compound; symmetry; system; theory; remark; result; expt.
LaYNi4In2; P-6m2; -; HSE; -; bulk modulus 82 GPa; -
orthorhombic V2TiTaN4; Pmm2, #25; -; r²SCAN; -; electrical resistivity at 300 K 49.2 μΩ·cm; -
rhombohedral Al6GaP4As3; R3m, #160; -; GGA-PBEsol; -; volume per atom 21.4 Å^3/atom; -
ε-FeSi; P213; -; r²SCAN; without LO-TO splitting; highest Γ-point phonon frequency 489 cm-1; highest zone-centre phonon = 466 cm⁻¹ (cubic, single crystal, 20 K, infrared reflectivity with Kramers-Kronig analysis)
W2Ru2CN; Imm2; -; r²SCAN+SOC; -; theoretical energy band gap 0.00 eV; -
monoclinic TaCu3SeS2Te; Cm, #8; -; AM05; -; formation enthalpy -0.47 eV per atom; -
monoclinic Ni4MoNbSi6; Pm, #6; -; MS-B86bl; -; volume per atom 13.8 Å^3/atom; -
hexagonal Ni3Fe3SbAs2; P-62m, #189; -; r²SCAN; not the ground state; "volumetric mass density 8.241 g/cm^3; mean nearest-neighbor separation 2.430 Å; unit-cell parameter a 6.043 Å; lattice parameter c 3.920 Å; average distance from As to its 9 nearest neighbors 2.529 Å; average distance from Sb to its 9 nearest neighbors 2.545 Å"; -
MoSi2-type Ti2Zn; I4/mmm; -; GGA-PBEsol; -; "electronic DOS in a window of about ±0.2 eV centered on the Fermi energy 1.006 states/eV per atom; average Fermi velocity 2.740 10⁵ m/s"; -
tetragonal Li6S2Se; I4/mmm, #139; +0.75% biaxial strain in the (001) plane; GGA-PBEsol; -; theoretical direct band gap 3.297 eV; -
orthorhombic ZnMgO2; Cmmm, #65; -0.5% biaxial strain in the (001) plane; HSE; -; theoretical direct band gap 3.772 eV; ZnMgO2 (alloy, P63mc): band gap = 4.5 eV (film)
orthorhombic Y2Si; Cmcm, #63; -; HSE; doubtful: it includes the strain energy of another functional's geometry; formation enthalpy -0.67 eV per atom; -
VHfCN; I-4m2; on the lattice of TiHfCN; r²SCAN; -; "mean nearest-neighbor separation 2.159 Å; average distance from the V site to its 6 nearest neighbors 2.231 Å"; -
hexagonal AlAu2Zn; P63/mmc, #194; on the lattice of MgAu2Al; r²SCAN; -; electronic DOS in a window of about ±0.2 eV centered on the Fermi energy 0.191 states/eV per atom; -
monoclinic Au5V; P2/m, #10; -0.75% biaxial strain in the (001) plane; optB88-vdW; -; magnetic moment 0.00 Bohr magnetons per atom; -
tetragonal CuPtW; I4mm, #107; -; MACE-MPA-0 (machine-learned potential); -; wavenumber of the lowest-lying optical phonon at the Brillouin zone centre (negative if imaginary) 104.2 cm-1; -
orthorhombic AlZn2PdGd; Imm2, #44; -; MACE-MPA-0 (machine-learned potential); -; bulk modulus 74 GPa; -
cubic BiLuSrBaO6; F-43m, #216; -; OFR2; -; theoretical energy band gap 1.86 eV; -
trigonal Ga3AlP4; P3m1, #156; +3.6% shear strain between [0001] and [1-100]; PET-MAD-S 1.6+D3(BJ) (machine-learned potential); -; wavenumber of the lowest-lying optical phonon at the Brillouin zone centre (negative if imaginary) 66.20 cm-1; -
orthorhombic AgWNbTi; Pmmm, #47; on the lattice of TiNbWRu; r²SCAN; -; theoretical energy band gap 0.00 eV; -
rhombohedral GeSiC2; R3m, #160; at 5 GPa; r²SCAN50; -; theoretical direct band gap 5.431 eV; -
tetragonal Fe5SiAs; P4/mmm, #123; -3% biaxial strain in the (001) plane; HSE; -; "electronic DOS in a window of about ±0.2 eV centered on the Fermi energy 0.298 states/eV per atom; near-EF spin polarization -16.84 %; highest spin magnetic moment among all atomic sites 2.778 Bohr magnetons"; -
WCo2; Immm; -; PET-OMat-S (machine-learned potential); -; volume per atom 12.3 Å^3/atom; -
rhombohedral In7P6Sb; R3m, #160; +4.5% shear strain between [1-100] and [11-20]; r²SCAN; -; wavenumber of the lowest-lying optical phonon at the Brillouin zone centre (negative if imaginary) 25.61 cm-1; -
weberite-type La3TaO7; Cmcm; +0.5% uniaxial strain along [100]; GW (G0W0 from r²SCAN); -; theoretical direct band gap 5.403 eV; unstrained La3TaO7 (orthorhombic weberite, Cmcm): band gap = 4.6 eV
WGe2; I4/mmm; -; mBEEF; -; formation enthalpy 0.03 eV per atom; -
hexagonal Cu2Hf; P6/mmm, #191; +2.25% biaxial strain in the (0001) plane; PET-OMat-S (machine-learned potential); -; volume per atom 15.2 Å^3/atom; -
InMoO4F; C2/m; at 3 GPa; r²SCAN; without LO-TO splitting; highest Γ-point phonon frequency 1001 cm-1; -
NbVW2; Fm-3m; -; LDA; -; "elastic tensor component C44 67.71 GPa; Poisson's ratio from the Hill-averaged bulk and shear moduli 0.356; longitudinal sound velocity vl (polycrystalline) 5.167 km/s; polycrystalline shear wave velocity 2.444 km/s; elastic Debye temperature θD 332.2 K"; -
orthorhombic Al3PtRu2; Cmmm, #65; at 3 GPa; HSE; -; electronic DOS in a window of about ±0.2 eV centered on the Fermi energy 0.152 states/eV per atom; -
monoclinic Ag4SiGeSeS5; Cm, #8; -; GGA-PBEsol; -; formation enthalpy -0.27 eV per atom; -
cubic BiK2Cs; Fm-3m, #225; -; GGA-PBEsol; -; bulk modulus 12 GPa; -